* Hf1 O8 Ti1 V2 (space group Pmmm): HSE06 hybrid DFT maximum atom-resolved spin moment 0.827 μB
* zinc-blende gallium arsenide(110) slab (space group F-43m), t$_{film}$ = 4.1 Å: DFT (PBE) surface energy σ 0.44 J m⁻²; vs measured: surface energy = 0.86 J/m² (zinc-blende, (110) face)
* Co2NiCu2Al5 (space group P4mm), Si substituting for Al (site 1 of 5), 20% Si: AM05 DOS within ~0.4 eV of E$_F$ 0.423 states/eV per atom, spin polarization near the Fermi level 1.52 %
* O8 Sc1 Si2 Ta1 (space group I-4m2), neutral O vacancy (VO) (site 1 of 2), 36-atom cell, μ$_i$ = μ$_i$(pure element): DFT-LDA (remark: doubtful: it includes the strain energy of another functional's geometry) defect formation enthalpy ΔH$_f$ 6.17 eV
* rutile ZnF2 (space group P42/mnm), (110) surface, 10.0 Å film: HSE06@PBE CBM depth below vacuum 4.58 eV
* Al4 Sr1(100) slab (space group I4/mmm), t$_{film}$ = 8.8 Å: r2SCAN meta-GGA vacuum work function 3.75 eV; vs measured: Al4 Sr1 (body-centred tetragonal, I4/mmm): work function = 3.05 eV (film, (001) face, UPS secondary electron cutoff)
* Na1 O4 Ti1 W1 (space group P3m1), two-dimensional crystal, 1 ML: optB86b-vdW DOS within ~0.2 eV of E$_F$ 0.464 states/eV per atom, spin polarization near the Fermi level 40.26 %, maximum atom-resolved spin moment 0.522 μB
* orthorhombic magnesium germanium nitride (space group Pna2$_1$), In on the Mg site (InMg), on 1 of 8 sublattice sites: DFT (PBE) (remark: doubtful: it includes the strain energy of another functional's geometry) substitution energy E$_{sub}$ 3.49 eV
* CdZnTe2 (space group P3m1), (11-20) surface, 8.8 Å film: DFT (PBE) CBM depth below vacuum 3.59 eV
* Al5 Ti2 (space group R-3m), neutral O at an interstitial site (O$_\text{i}$), 28-site supercell, μ_Ti at the Ti-rich limit: DFT (PBEsol) defect formation enthalpy ΔH$_f$ -5.70 eV
* Mg6S2Se3Te (space group P3m1), neutral Mg vacancy (next to 3 Se and 1 Te), 48-atom cell: LAK (remark: doubtful: the moment doesn't fit the electron count, so bands are partly filled on this k-mesh) net spin magnetic moment per cell 1.556 μB, maximum atom-resolved spin moment 0.233 μB
* S1 Se1 Sn1 (space group C2/m): LDA (VWN) calculated smallest direct gap 0.906 eV
* CoNi2 (space group P-3m1): DFT (PBEsol) softest optical mode frequency at q = 0 (negative if unstable) 125.3 cm⁻¹
* Ga1 In2 N3(100) slab (space group Cmc2$_1$), t$_{film}$ = 15.6 Å: DFT (PBE) IP 5.17 eV
* C3 Ta2 Ti1(001) slab (space group Immm), t$_{film}$ = 18.8 Å: DFT (PBEsol) vacuum work function 4.23 eV
* O2 Pb1 Sn1 (space group P4/nmm), two-dimensional crystal, 1 ML: PBE0@PBE (remark: doubtful) IP 5.42 eV